DFT results

According to DFT-PBE, GeSi2N4 in Imma (-0.8% biaxial strain in the (001) plane) has a volume per atom of 8.9 Å³ per atom.
According to PBE+D3(BJ), cubic Li3Bi in Fm-3m has a volume per atom of 17.7 Å³ per atom.
At the PET-OMAD-S (machine-learned potential) level, CsPbI2Br perovskite in No. 123 shows a volume per atom of 45.9 Å³ per atom. As measured, CsPbI2Br (P21/m) has a volume of 48.16 Å³/atom (295 K, diffraction).
At the optB88-vdW level, trigonal Nb3W2Mo in No. 156 (uniaxially strained by +0.8% along [11-20]) shows a volume per atom of 17.1 Å³ per atom.